Calculated properties

According to GGA-PBEsol, the (10-10) face of HfPdNiAl (No. 164) (10.8 Å thick film) has a computed band gap of 0.00 eV. According to PBEsol+DMFT, the (110) face of α-iron (11.8 Å thick film) has a computed band gap of 0.00 eV. When bulk Fe (Im-3m) is measured, the band gap is 0 eV (a metal, no gap). At the r²SCAN level, the (001) face of CrAl₁₂ (No. 204) (7.5 Å thick film) shows a computed band gap of 0.00 eV. According to HSE, a sheet of CaTlI3 (P21/m) (1 layer) has a computed band gap of 4.06 eV. According to HSE, a slab model of the (001) surface of HfZr₂Rh₃ (thickness ≈ 15 Å, indices referred to the ordered cell, Ir substituted for the outermost Rh) has a computed band gap of 0.00 eV. At the HSE12s level, AgGa₄Al₃ (No. 12) shows a computed band gap of 0.00 eV. According to HSE, CdHgS2 (Pmc21) has a computed band gap of 1.27 eV. At the PBEsol+DMFT level, a slab model of the (100) surface of YMnPdSi₂ (~8 Å thick) shows a computed band gap of 0.00 eV. At the HSE level, a (10-10) film of ScZr2N3 (about 11 Å thick ({211} on the underlying cubic axes), with O for the outermost N) shows a computed band gap of 0.00 eV. According to HSE12, the (001) face of BaTiS₄ (No. 15) (11.1 Å thick film) has a computed band gap of 2.47 eV. According to rev-vdW-DF2, SrCa₂Cu₃O₆ (No. 12) has a computed band gap of 0.00 eV. At the HSE level, the (100) face of W₂Al₅ (No. 127) (13.7 Å thick film) shows a computed band gap of 0.00 eV.